First-principles data

MoNi₂Al in P6₃/mmc, hexagonal was studied in DFT (PBEsol) (remark: without LO-TO splitting), where its highest optical phonon frequency at Γ equals 403 cm⁻¹. ScB3N4 in P-4m2 (on the lattice of AlB3N4) was studied in PET-OMat-S (machine-learned potential) (remark: without LO-TO splitting), where its highest optical phonon frequency at Γ equals 1157 cm⁻¹. Ta₄NiCo in I422, tetragonal (+1.5% uniaxial deformation along [001], cell otherwise fixed) was studied in DFT (PBEsol) (remark: without LO-TO splitting), where its highest optical phonon frequency at Γ equals 320 cm⁻¹. Al₂BiSbTe₄ in P2/m, monoclinic (under an applied pressure of 3 GPa) was studied in MACE-MPA-0 (machine-learned potential) (remark: without LO-TO splitting), where its highest optical phonon frequency at Γ equals 256 cm⁻¹. Within HSE06 hybrid DFT, CaLaIn4 in Imm2 (remark: without LO-TO splitting) is found to have a highest optical phonon frequency at Γ of 164 cm⁻¹. bismuth tantalate in Cmc2₁, orthorhombic was studied in r2SCAN meta-GGA (remark: without LO-TO splitting), where its highest optical phonon frequency at Γ equals 913 cm⁻¹. Within PET-OMat-S (machine-learned potential), AlNiF6 in R-3 (remark: without LO-TO splitting) is found to have a highest optical phonon frequency at Γ of 650 cm⁻¹. GaSc₂AlN₄ in Pmmm, orthorhombic was studied in SevenNet-0 (machine-learned potential) (remark: without LO-TO splitting), where its highest optical phonon frequency at Γ equals 742 cm⁻¹. Within Stillinger-Weber (force field), Cd₄S₂SeTe in Cm, monoclinic (remark: without LO-TO splitting) is found to have a highest optical phonon frequency at Γ of 361 cm⁻¹. Within PET-OMat-S (machine-learned potential), Nb₃Mo₃RuCu in Pmm2, orthorhombic (remark: without LO-TO splitting) is found to have a highest optical phonon frequency at Γ of 306 cm⁻¹. CdZnSSe in P3m1, trigonal (-0.8% equibiaxial strain in (0001)) was studied in DFT (PBEsol) (remark: without LO-TO splitting), where its highest optical phonon frequency at Γ equals 330 cm⁻¹. Within PET-OMat-S (machine-learned potential), GaAl₆P₄As₃ in R3m, rhombohedral (remark: without LO-TO splitting) is found to have a highest optical phonon frequency at Γ of 451 cm⁻¹. Within GFN1-xTB (tight binding), In5NP4 in I-4 (remark: without LO-TO splitting) is found to have a highest optical phonon frequency at Γ of 393 cm⁻¹. Within r2SCAN meta-GGA, CdZnIn4O8 in R3m (+1.6% biaxial strain in the (0001) plane) (remark: without LO-TO splitting) is found to have a highest optical phonon frequency at Γ of 617 cm⁻¹. Within DFT (PBEsol), Ir₄P₄Te₃S in R3, rhombohedral (-1.5% equibiaxial strain in (0001)) (remark: without LO-TO splitting) is found to have a highest optical phonon frequency at Γ of 420 cm⁻¹. hexagonal molybdenum disilicide (shear strain of +1.8% between the [11̄00] and [0001] directions) was studied in r2SCAN meta-GGA (remark: without LO-TO splitting), where its highest optical phonon frequency at Γ equals 419 cm⁻¹. Measurements on unstrained MoSi2 (I4/mmm) find a highest zone-centre phonon of 440 cm⁻¹ (Raman scattering).